crystal  space group  theory  result  experiment
Sr3LuBi3  P2_13, cubic  HSE06  theoretical minimum direct band gap 0.96 eV  -
CaTiTaVCo2RuSb4  R3m, rhombohedral  HSE06  theoretical minimum direct band gap 1.30 eV  -
SrTcO3  Pnma, orthorhombic  r2SCAN  theoretical minimum direct band gap 1.44 eV  -
TlW3Re3Se8  R3  HSE06  theoretical minimum direct band gap 1.72 eV; mass per unit volume 9.93 g/cc; energy above the lowest-energy combination of other phases 66 meV atom⁻¹  -
half-Heusler TaIrSn  -  HSE06  theoretical minimum direct band gap 2.34 eV; mass per unit volume 13.86 g/cc; energy above the lowest-energy combination of other phases -194 meV atom⁻¹  smallest direct gap = 2.4 eV (powder, diffuse reflectance)
Pb2TeI2  R-3m, rhombohedral  HSE06  theoretical minimum direct band gap 2.00 eV; theoretical Eg^SOC 1.08 eV  -
Y4Si3H4Br4F10  P-1, triclinic  HSE06  theoretical minimum direct band gap 3.24 eV; theoretical Eg^SOC 3.11 eV  -
La2BiTh2SbO2NH  Pmm2, orthorhombic  HSE06  theoretical minimum direct band gap 0.15 eV; mass per unit volume 8.72 g/cc  -